Calculated properties

With r2SCAN+rVV10, we obtain for an ultrathin sheet of ordered In0.5Ga0.5Se0.5Te0.5 a calculated band gap of 2.16 eV.
Calculations on fluorite-type SrCl2 [Fm-3m] with DFT (LDA) yield a volume of 26.4 Å³/atom. In experiments on it, the volume is 28.30 Å³/atom (diffraction).